Simulation summary

- CeLiBi (space group F-43m): GGA-PBEsol magnetic moment per atom 0.42 μB per atom
- Gd3WO6Cl3 (space group P6_3/m): PBE+U magnetic moment per atom 1.61 μB per atom
- CoFe (space group Cmmm), [001] axis strained by +2.25%, remaining dimensions unchanged: DFT-LDA magnetic moment per atom 2.17 μB per atom; vs experiment: unstrained CoFe (phase not stated): saturation moment per atom = 2.4 μB (293 K)
- Sr4Mn6WO16 (space group I-4m2): PBE+U magnetic moment per atom 0.89 μB per atom
- chromium thiobromide (CrSBr) (space group Pmmn), magnetic ordering: ferromagnetic: DFT-LDA magnetic moment per atom 1.00 μB per atom; vs experiment: CrSBr (orthorhombic layered van der Waals, Pmmn): saturation moment per atom = 0.9167 μB (single crystal, in a saturating field, magnetization)
- MoVS2Se2 (space group P3m1): optB88-vdW magnetic moment per atom 0.13 μB per atom
- MnCoFe2 (space group C2/m), strained +3.38% in shear between [100] and [010]: r²SCAN magnetic moment per atom 2.51 μB per atom
- La2CrNiO6 (space group Fm-3m): r2SCAN+rVV10 magnetic moment per atom 0.40 μB per atom
- PrAu2Al2 (space group P4/nmm): DFT-LDA magnetic moment per atom 0.45 μB per atom
- CoPdCu (space group P-3m1), (0001) in-plane biaxial strain of -1.5%: GGA-PBE magnetic moment per atom 0.61 μB per atom
- iron dichloride (FeCl2) (space group R-3m), (0001) in-plane biaxial strain of +0.75%: LDA (VWN) magnetic moment per atom 1.33 μB per atom; vs experiment: unstrained FeCl2 (R-3m): saturation moment per atom = 1.467 μB (single crystal, in a saturating field, 4.2 K, saturation magnetisation above the metamagnetic transition)
- iron monosilicide (FeSi) (space group P6/mmm): PW91 magnetic moment per atom 0.56 μB per atom; vs experiment: FeSi (phase not stated): saturation moment per atom = 0.1 μB (5 K, disordered alloy, per Fe atom, magnetisation measurements)